First-principles data

crystal & symmetry & functional & remark & result & measured \\
\hline
ZrP2O6F2 & P-3m1 & HSE06+D3 & - & volume 14.0 Å³ per atom & - \\
Ti$_{3}$Mo$_{4}$ intermetallic & R3m, No. 160 & MACE-MPA-0 (machine-learned potential) & - & energy of formation -0.12 eV per atom & - \\
ZnGa2S2Te2 & C2 & PBEsol & - & bulk modulus 41 GPa & - \\
Cs$_{2}$CaMgBi$_{2}$ intermetallic & P$\bar{4}$m2, No. 115 & PBEsol & doubtful & mean electronic relative permittivity 8.295; mean lattice thermal conductivity at 300 K 1.348 W/(m K); lattice thermal conductivity across the c axis at 300 K 1.673 W/(m K); lattice thermal conductivity along the c axis at 300 K 0.698 W/(m K); mean lattice thermal conductivity at 300 K with a single isotope of each element 1.361 W/(m K); long-wavelength refractive index (mean over directions) 2.880 & - \\
CFO$_{3}$Tl$_{3}$ & P6$_{3}$/m, No. 176 & PBEsol & - & hole mass (harmonic mean over directions) 1.913 m_e; shear modulus (Hill average) 6.65 GPa; Young's modulus (Hill average) 18.25 GPa; elastic constant C11 50.76 GPa; elastic constant C12 17.89 GPa; elastic constant C13 12.67 GPa & - \\
B19 AuTi martensite & - & r²SCAN & - & density of states within about 0.2 eV of the Fermi level 0.756 states/eV per atom; mean Fermi velocity 3.618 10⁵ m/s; spin polarisation near the Fermi level 6.41 %; largest spin moment on one atom 0.992 μB & ordered moment 0.15 μB (for Ti, at 2 K, by neutron diffraction, on a polycrystal) \\
Mg4Se3O & Pm-3m & PET-OMAD-S (machine-learned potential) & doubtful: the cell and its end members may not have kept one structure & energy of mixing from MgO and MgSe in the Fm-3m structure 342.0 meV/atom & - \\
Pb$_{3}$MgSnTe$_{5}$ (lead magnesium tin telluride) & R3m, No. 160 & HSE06 & - & computed band gap 0.78 eV & - \\